Simulation summary

1. In$_{3}$Ti$_{2}$ (#83), Zr on the Ti site, sublattice concentration 1/12: r2SCAN substitution energy E$_{sub}$ -0.47 eV
2. In$_{2}$Ag$_{3}$Au$_{8}$(110) surface (#65), thickness t = 21.0 Å: PBEsol mean nearest-neighbor separation 2.743 Å, distance between the top and bottom atomic planes of the slab 19.13 Å, minimum interatomic distance 2.669 Å
3. Sc3Zr (P4/mmm): PBEsol Debye temperature from elastic wave velocities 321.3 K
4. Pt$_{5}$Pd$_{3}$Cr$_{2}$ (#6): PET-OMat-S (machine-learned potential) (remark: not the ground state) bulk elastic modulus 148 GPa
5. La$_{2}$BaO$_{4}$ (#63), P on the O site (next to 2 Ba and 2 La), 6.25% P-doped: LDA calculated largest gap near E$_{F}$ 1.097 eV, calculated E$_{LUMO}$ − E$_{HOMO}$ 0.000 eV
6. SnSiS$_{2}$Te$_{2}$ (#4): HSE06+D3(BJ) (remark: doubtful: it includes the strain energy of another functional's geometry) formation energy referenced to the P21/c phases of SiSTe and SnSTe 2.990 meV atom⁻¹
7. YB$_{6}$ (#221), W on the Y site, sublattice concentration 1/4: PBEsol DOS near E$_{F}$ (about ±0.4 eV) 0.185 states/eV per atom
8. YGeS (P4/nmm): LDA DOS near E$_{F}$ (about ±0.2 eV) 0.343 states/eV per atom
9. GaAl3N4 (P-1): HSE12 calculated largest gap near E$_{F}$ 4.993 eV, calculated E$_{LUMO}$ − E$_{HOMO}$ 4.993 eV; vs observed: Al0.75Ga0.25N (alloy, wurtzite, P63mc): band gap = 5.25 eV (film, 300 K, deep-UV photoluminescence)
10. Sc$_{3}$AsTe$_{2}$(010) surface (#15), thickness t = 18.0 Å: r2SCAN mean nearest-neighbor separation 2.763 Å, distance between the top and bottom atomic planes of the slab 16.81 Å, minimum interatomic distance 2.661 Å
11. Ta2RuCo5 (Cmmm), Zr substituting for Ta, 1 in 8: r2SCAN DOS near E$_{F}$ (about ±0.4 eV) 0.962 states/eV per atom
12. SrNi4Cu8 (C2/m), Zn substituting for Ni, 1 in 8: HSE06 DOS near E$_{F}$ (about ±0.4 eV) 0.326 states/eV per atom